{"formula": "rhombohedral barium titanium oxide", "sg": "R3m", "case": "+1.2% biaxial strain in the (0001) plane", "xc": "rigid-ion Morse (force field)", "remark": "doubtful", "cell volume per atom [Å3/atom]": 13.1, "experiment": "unstrained BaTiO3 (R3m): volume = 12.83 Å³/atom (diffraction)"}
{"formula": "ordered Ta0.5Nb0.5N", "sg": "P-6m2", "case": "-2% biaxial strain in the (0001) plane", "xc": "DFT (PBE)", "cell volume per atom [Å3/atom]": 10.4}
{"formula": "hcp Ru", "sg": "P63/mmc", "xc": "PW91", "lowest optical phonon frequency at Γ (imaginary shown as negative) [cm⁻¹]": 189.1}
{"formula": "Sc2AlN3", "sg": "P-3m1", "case": "-1.6% uniaxial strain along [0001]", "xc": "DFT (PBE)", "cell volume per atom [Å3/atom]": 10.4}
{"formula": "InGaAs2", "sg": "P-4m2", "case": "on the lattice of InGaSb2", "xc": "DFT (PBEsol)", "isotropic shear modulus μ (Hill approximation) [GPa]": 23.52, "aggregate Young's modulus Y (VRH) [GPa]": 48.55, "elastic stiffness coefficient c11 [GPa]": 49.90, "elastic stiffness coefficient c12 [GPa]": -2.85, "elastic stiffness coefficient c13 [GPa]": 4.21, "elastic stiffness coefficient c33 [GPa]": 44.68}
{"formula": "Pb3CdSn2Te6", "sg": "Amm2", "xc": "MACE-MPA-0 (machine-learned potential)", "lowest optical phonon frequency at Γ (imaginary shown as negative) [cm⁻¹]": -37.76}
{"formula": "CSi3", "sg": "P-4m2", "xc": "DFT (PBE)", "density ρ [g/cm3]": 2.688, "mean nearest-neighbour distance [Å]": 2.067, "lattice parameter along the a axis [Å]": 3.438, "length of lattice vector c [Å]": 5.031, "average distance from the C site to its 4 nearest neighbors [Å]": 1.996}
{"formula": "ordered Mg0.5Zn0.5O", "sg": "R3m", "case": "+1.2% biaxial strain in the (0001) plane", "xc": "DFT (r2SCAN)", "remark": "doubtful", "direction-averaged hole mass m_h (harmonic mean) [m₀]": 0.798}
{"formula": "NbMo3S7Se", "sg": "P3m1", "case": "+0.5% biaxial strain in the (0001) plane", "xc": "BLYP", "remark": "doubtful", "electronic density of states near the Fermi level (within about 0.4 eV) [states/eV per atom]": 0.194}
{"formula": "BaCoFeAs2", "sg": "I-4m2", "xc": "MACE-MPA-0 (machine-learned potential)", "cell volume per atom [Å3/atom]": 19.8}
{"formula": "ordered Mg0.5Cd0.5Se", "sg": "R3m", "case": "+0.5% biaxial strain in the (10-10) plane", "xc": "RPBE", "cell volume per atom [Å3/atom]": 29.6}
{"formula": "Al3As2Sb", "sg": "I-4m2", "xc": "DFT (PBE)", "direction-averaged hole mass m_h (harmonic mean) [m₀]": 0.201, "isotropic shear modulus μ (Hill approximation) [GPa]": 36.19, "aggregate Young's modulus Y (VRH) [GPa]": 90.27, "elastic stiffness coefficient c11 [GPa]": 114.6, "elastic stiffness coefficient c12 [GPa]": 22.00}
{"formula": "Pt2Ni2SiGe3", "sg": "Pm", "xc": "DFT (r2SCAN)", "cell volume per atom [Å3/atom]": 14.6}
{"formula": "GdGaGe", "sg": "P-6m2", "xc": "MACE-MPA-0 (machine-learned potential)", "remark": "without LO-TO splitting", "highest optical phonon frequency at Γ [cm⁻¹]": 259}
{"formula": "Ta2Nb2AsBi3", "sg": "C2", "xc": "DFT (PBE)", "electronic density of states near the Fermi level (within about 0.2 eV) [states/eV per atom]": 0.276}
{"formula": "Hg2BeTe3", "sg": "P3m1", "xc": "DFT (r2SCAN)", "cell volume per atom [Å3/atom]": 31.0}
{"formula": "B2 CuZn", "xc": "DFT (PBE)", "electronic density of states near the Fermi level (within about 0.2 eV) [states/eV per atom]": 0.252, "avg. Fermi velocity v_F [10⁵ m/s]": 12.85, "isotropic shear modulus μ (Hill approximation) [GPa]": 33.31, "aggregate Young's modulus Y (VRH) [GPa]": 91.08, "elastic stiffness coefficient c11 [GPa]": 122.7, "elastic stiffness coefficient c12 [GPa]": 110.1, "experiment": "shear modulus = 36.9 GPa (298 K, Hill average of single-crystal elastic constants, ultrasonic), C11 = 129.1 GPa (bcc, single crystal, ordered), C12 = 109.7 GPa (bcc, single crystal, ordered); CuZn (bcc): Young's modulus = 98.067 GPa (polycrystal)"}
{"formula": "2H-germanium carbide", "case": "started as wurtzite", "xc": "GFN1-xTB (tight binding)", "E − E(R3m) [meV atom⁻¹]": 6.38}
{"formula": "TiSiC2", "sg": "P3m1", "case": "+1% biaxial strain in the (0001) plane", "xc": "DFT (PBEsol)", "cell volume per atom [Å3/atom]": 11.7}
{"formula": "ordered W0.4Mo0.6", "sg": "C2/m", "case": "+1% uniaxial strain along [001]", "xc": "PET-OMAD-S (machine-learned potential)", "cell volume per atom [Å3/atom]": 15.5}
{"formula": "CdHg2S3", "sg": "Cm", "xc": "Stillinger-Weber (force field)", "lowest optical phonon frequency at Γ (imaginary shown as negative) [cm⁻¹]": 65.02}
{"formula": "AlIn3O6", "sg": "R3", "case": "-3% biaxial strain in the (10-10) plane", "xc": "PET-OMAD-S (machine-learned potential)", "cell volume per atom [Å3/atom]": 11.2}
{"formula": "Cu3AsS4", "sg": "P-43m", "case": "on the lattice of Cu3TaS4", "xc": "DFT (r2SCAN)", "mean nearest-neighbour distance [Å]": 2.267, "average distance from the As site to its 4 nearest neighbors [Å]": 2.228}
{"formula": "ordered Sn0.5Ge0.5", "sg": "P3m1", "case": "+2.4% biaxial strain in the (0001) plane", "xc": "DFT (r2SCAN)", "electronic density of states near the Fermi level (within about 0.2 eV) [states/eV per atom]": 0.081}
{"formula": "Si6CGe5", "sg": "P3m1", "xc": "GFN1-xTB (tight binding)", "cell volume per atom [Å3/atom]": 20.9}
{"formula": "MoSSe", "sg": "P-3m1", "case": "-1.5% biaxial strain in the (0001) plane", "xc": "PBE+D3(BJ)", "lattice parameter along the a axis [Å]": 3.164, "length of lattice vector c [Å]": 12.48, "density ρ [g/cm3]": 6.353, "mean nearest-neighbour distance [Å]": 2.434, "shortest Mo nearest-neighbour distance [Å]": 2.394, "distance from Mo to its farthest first-shell neighbor [Å]": 2.515}
{"formula": "Y2HfTiO7", "sg": "Cm", "case": "at 5 GPa", "xc": "r2SCAN0", "theoretical smallest direct gap [eV]": 5.465}
{"formula": "ordered TiGe0.5Si1.5", "sg": "C222", "case": "+2.4% uniaxial strain along [001]", "xc": "DFT (PBE)", "lattice parameter along the a axis [Å]": 4.858, "b-axis lattice constant [Å]": 8.633, "length of lattice vector c [Å]": 8.577, "density ρ [g/cm3]": 4.665, "mean nearest-neighbour distance [Å]": 2.569, "shortest Ge nearest-neighbour distance [Å]": 2.577}
{"formula": "wurtzite aluminium phosphide", "sg": "P6_3mc", "case": "on the lattice of GaP", "xc": "AM05", "direction-averaged hole mass m_h (harmonic mean) [m₀]": 0.455}
{"formula": "KCuInS3", "sg": "Imm2", "xc": "LDA (VWN)", "electronic density of states near the Fermi level (within about 0.2 eV) [states/eV per atom]": 0.437}
{"formula": "Pd2NiGa", "sg": "Pmm2", "xc": "DFT (PBE)", "electronic density of states near the Fermi level (within about 0.2 eV) [states/eV per atom]": 0.717, "avg. Fermi velocity v_F [10⁵ m/s]": 2.805}
{"formula": "NbW", "sg": "Cmmm", "case": "-1.5% uniaxial strain along [010]", "xc": "DFT (r2SCAN)", "cell volume per atom [Å3/atom]": 16.7}